* Ra2LaSbO6 (space group No. 148), +1.5% uniaxial strain along [11-20], other dimensions held: r2SCAN (remark: doubtful; without LO-TO splitting) highest zone-center phonon 705 cm-1
* Cs2CaH2F2 (space group I4/mmm): r2SCAN+D3(BJ) (remark: without LO-TO splitting) highest zone-center phonon 950 cm-1
* MnS2 (space group R-3m): rVV10 (remark: without LO-TO splitting) highest zone-center phonon 337 cm-1 [experiment: MnS2 (pyrite, Pa-3): highest zone-centre phonon 480 cm⁻¹ (powder, Raman scattering in diamond anvil cell)]
* FrKF2 (space group R-3m), -1.2% biaxial strain in the (0001) plane: r2SCAN (remark: without LO-TO splitting) highest zone-center phonon 246 cm-1
* YHBrI (space group No. 186), at 3 GPa: LDA (remark: without LO-TO splitting) highest zone-center phonon 1166 cm-1
* Heusler HfCo2Ga, -1% uniaxial strain along [111]: PBEsol (remark: without LO-TO splitting) highest zone-center phonon 227 cm-1
* Ba-Au-Sn compound BaAuSn (space group No. 194): WC (remark: doubtful: it relaxed to a cell whose proportions differ from the given one's by over 8%; without LO-TO splitting) highest zone-center phonon 158 cm-1
* ZnGa2GeN4 (space group No. 121): PBEsol (remark: without LO-TO splitting) highest zone-center phonon 713 cm-1
* TaMoSi2C4 (space group No. 156), at 4 GPa: HSE06 (remark: without LO-TO splitting) highest zone-center phonon 795 cm-1
* Mg2PbGeSb4 (space group No. 82): MACE-MPA-0 (machine-learned potential) (remark: without LO-TO splitting) highest zone-center phonon 257 cm-1
* CaPtAs2O8 (space group No. 12): r2SCAN (remark: without LO-TO splitting) highest zone-center phonon 941 cm-1
* Hf-Cr-Pd compound Hf2CrPd (space group No. 225): r2SCAN (remark: without LO-TO splitting) highest zone-center phonon 204 cm-1
* Zn-Sn compound Zn2Sn (space group No. 225): PET-MAD-S 1.6 (machine-learned potential) (remark: without LO-TO splitting) highest zone-center phonon 136 cm-1
* Ru-In compound RuIn3 (space group No. 136): MACE-MPA-0 (machine-learned potential) (remark: without LO-TO splitting) highest zone-center phonon 224 cm-1
* GePb2Te3 (space group P-3m1): PBEsol (remark: without LO-TO splitting) highest zone-center phonon 141 cm-1
* strontium palladium hydride SrPdH6 (space group No. 166), -2.25% uniaxial strain along [0001]: r2SCAN (remark: without LO-TO splitting) highest zone-center phonon 2037 cm-1
* CuC2N3 (space group No. 63), +2% biaxial strain in the (010) plane: r2SCAN+D3(BJ) (remark: without LO-TO splitting) highest zone-center phonon 2405 cm-1 [experiment: unstrained CuC2N3 (Cmcm): highest zone-centre phonon 2294 cm⁻¹ (powder, Raman and infrared spectroscopy)]
* Rh2IrSb (space group I4/mmm): HISS (remark: doubtful: the k-mesh, or the interpolation on it, may be too coarse; without LO-TO splitting) highest zone-center phonon 222 cm-1
* YTlSnI6 (space group P312): PBEsol (remark: without LO-TO splitting) highest zone-center phonon 161 cm-1
* Ti-V-Sn compound Ti2VSn (space group No. 123): PET-OMat-S (machine-learned potential) (remark: without LO-TO splitting) highest zone-center phonon 262 cm-1
* copper sulfide CuS (space group No. 216): rev-vdW-DF2 (remark: without LO-TO splitting) highest zone-center phonon 272 cm-1 [experiment: CuS (P63/mmc): highest zone-centre phonon 475 cm⁻¹ (film, Raman spectroscopy)]
* seifertite (SiO2) (space group No. 60): PBEsol (remark: without LO-TO splitting) highest zone-center phonon 902 cm-1 [experiment: SiO2 (P42/mnm): highest zone-centre phonon 966.2 cm⁻¹ (Raman)]
* PbSn4O9 (space group C2): r2SCAN (remark: without LO-TO splitting) highest zone-center phonon 823 cm-1
* L12 Pd3Ag, -0.75% biaxial strain in the (001) plane: r2SCAN (remark: without LO-TO splitting) highest zone-center phonon 212 cm-1
* TaNb2 (space group Cmmm): PET-MAD-S 1.6 (machine-learned potential) (remark: without LO-TO splitting) highest zone-center phonon 183 cm-1
* hafnium gold carbide Hf2AuC (space group No. 160): PBEsol (remark: without LO-TO splitting) highest zone-center phonon 577 cm-1
* Ti6SnTe2 (space group P-62m): PBEsol (remark: without LO-TO splitting) highest zone-center phonon 302 cm-1
* In3Al3NP5 (space group No. 156), +1.5% uniaxial strain along [1-100], other dimensions held: CHGNet 0.3.0 (machine-learned potential) (remark: without LO-TO splitting) highest zone-center phonon 349 cm-1
* scheelite-type CaMoO4 (space group I41/a), +3% uniaxial strain along [110]: PET-OMAD-S (machine-learned potential) (remark: without LO-TO splitting) highest zone-center phonon 862 cm-1 [experiment: unstrained CaMoO4 (I41/a): highest zone-centre phonon 877 cm⁻¹ (Raman spectroscopy)]
* Zn2SSe (space group I-42d), +0.5% biaxial strain in the (110) plane: MACE-MPA-0 (machine-learned potential) (remark: without LO-TO splitting) highest zone-center phonon 283 cm-1
* Co-Zn compound CoZn2 (space group No. 164): PET-OMat-S (machine-learned potential) (remark: without LO-TO splitting) highest zone-center phonon 243 cm-1
* barium magnesium cadmium germanide Ba2MgCd3Ge4 (space group No. 21), +0.5% biaxial strain in the (001) plane: PBEsol (remark: without LO-TO splitting) highest zone-center phonon 235 cm-1